{"formula": "Nb3S5Se", "case": "sheet", "xc": "PW91", "remark": "doubtful", "electron work function [eV]": 5.94}
{"formula": "palladium nickel germanide PdNiGe", "sg": "Amm2", "xc": "r2SCAN meta-GGA", "volume [Å³ per atom]": 13.5}
{"formula": "intermetallic MnFeNi6", "sg": "Cmmm", "case": "+3% biaxial strain in the (001) plane, other dimensions held", "xc": "MEAM (force field)", "strain energy per atom [meV atom⁻¹]": 22.96, "half-trace of the in-plane stress tensor (compression negative) [GPa]": 10.11}
{"formula": "MgZn2Se3", "sg": "Imm2", "case": "+4.5% uniaxial strain along [001], other dimensions held", "xc": "GLLB-SC", "calculated band gap [eV]": 2.78}
{"formula": "intermetallic Ag3Cu3Sn2", "sg": "Pm", "xc": "vdW-DF-C09", "density of states within about 0.2 eV of the Fermi energy [states/eV per atom]": 0.232}
{"formula": "NbN", "sg": "Fm-3m", "xc": "DFT (PBEsol)", "volume [Å³ per atom]": 10.5, "experimental value": "volume = 10.52 Å³/atom (diffraction)"}
{"formula": "Ga3NPAs", "sg": "P3m1", "case": "+2.4% biaxial strain in the (11-20) plane", "xc": "PET-OMAD-S (machine-learned potential)", "strain energy per atom [meV atom⁻¹]": 10.10, "half-trace of the in-plane stress tensor (compression negative) [GPa]": 3.555}
{"formula": "Nb2O3Se", "sg": "P3m1", "case": "-1.5% biaxial strain in the (0001) plane", "xc": "DFT-LDA", "density of states within about 0.2 eV of the Fermi energy [states/eV per atom]": 1.030}
{"formula": "Hf2S3Te", "sg": "P3m1", "case": "on the lattice of Mo2S3Te", "xc": "rVV10", "average nearest-neighbor distance [Å]": 2.577, "average nearest-neighbor distance at the 6-coordinate Hf site [Å]": 2.621}
{"formula": "ordered WS0.75Se1.25", "sg": "P3m1", "case": "-1% biaxial strain in the (0001) plane", "xc": "r2SCAN+D3(BJ)", "calculated band gap [eV]": 1.02}
{"formula": "potassium silver bromide KAgBr2", "sg": "P-3m1", "xc": "DFT (PBEsol)", "reciprocal of the direction-averaged inverse hole effective mass [m0]": 1.002}
{"formula": "bcc molybdenum", "xc": "DFT (PBE)", "density of states within about 0.2 eV of the Fermi energy [states/eV per atom]": 0.639, "average Fermi velocity [10⁵ m/s]": 7.756, "GH [GPa]": 120.9, "VRH Young's modulus [GPa]": 313.7, "C11 [GPa]": 458.7, "C12 [GPa]": 156.5, "experimental value": "shear modulus = 125 GPa (bcc, polycrystal), Young's modulus = 330 GPa (annealed), C11 = 460 GPa (bcc, single crystal, 298 K), C12 = 172 GPa (cubic, single crystal, 298 K, adiabatic)"}
{"formula": "ordered In0.5Al0.5P", "sg": "R3m", "xc": "r2SCAN meta-GGA", "CBM effective mass [m0]": 0.36}
{"formula": "GaBP2", "sg": "R3m", "xc": "rSCAN", "lowest zone-centre optic mode frequency (negative when imaginary) [1/cm]": 133.2}
{"formula": "zinc-blende Si0.5Ge0.5", "xc": "GW (G0W0@PBEsol)", "calculated band gap [eV]": 1.02, "experimental value": "Si0.5Ge0.5 (alloy, amorphous): optical gap = 1.45 eV (film, hydrogenated a-Si,Ge:H, about 50 at.% Ge, glow discharge, Tauc plot)"}
{"formula": "ordered W0.25Mo0.75Se2", "sg": "Imm2", "case": "+1.6% biaxial strain in the (010) plane", "xc": "PBE+D3(BJ)", "longest W bond length in the first coordination shell [Å]": 2.544, "relative change in the (010) interplanar spacing [%]": -0.623}
{"formula": "PbTiO2Te", "sg": "P4/mmm", "xc": "DFT (PBE)", "mass per unit volume [g/cm³]": 7.261, "average nearest-neighbor distance [Å]": 2.378, "lattice parameter along the a axis [Å]": 4.121, "cell length c [Å]": 5.584, "average nearest-neighbor distance at the 6-coordinate Te site [Å]": 2.873}
{"formula": "GeYInSe4", "sg": "I-4m2", "xc": "DFT (PBEsol)", "mass per unit volume [g/cm³]": 5.700, "average nearest-neighbor distance [Å]": 2.764, "lattice parameter along the a axis [Å]": 5.596, "cell length c [Å]": 11.02, "average nearest-neighbor distance at the 6-coordinate Y site [Å]": 2.813}
{"formula": "ScRh6C2Se2", "sg": "Pm", "case": "+3% biaxial strain in the (010) plane", "xc": "LAK", "calculated band gap [eV]": 0.00}
{"formula": "tin zinc selenide SnZnSe2", "sg": "P4mm", "xc": "rev-vdW-DF2", "density of states within about 0.2 eV of the Fermi energy [states/eV per atom]": 0.283, "average Fermi velocity [10⁵ m/s]": 4.967}
{"formula": "Sc2YInO6", "sg": "R3", "case": "+1.5% biaxial strain in the (0001) plane", "xc": "DFT-LDA", "CBM effective mass [m0]": 0.51}
{"formula": "chromium oxybromide", "case": "2D form", "xc": "DFT (PBEsol)", "reciprocal of the direction-averaged inverse hole effective mass [m0]": 0.564, "largest local spin magnetic moment μ_spin [Bohr magnetons]": 2.377}
{"formula": "SbAlSe2Te", "sg": "R3m", "xc": "PBE+D3(BJ)", "remark": "doubtful: the gap is so narrow that the bands may be inverted", "reciprocal of the direction-averaged inverse hole effective mass [m0]": 0.233}
{"formula": "Nb2Ti6Si7Ge", "sg": "Pmmm", "case": "at 6 GPa", "xc": "optB88-vdW", "volume [Å³ per atom]": 14.8}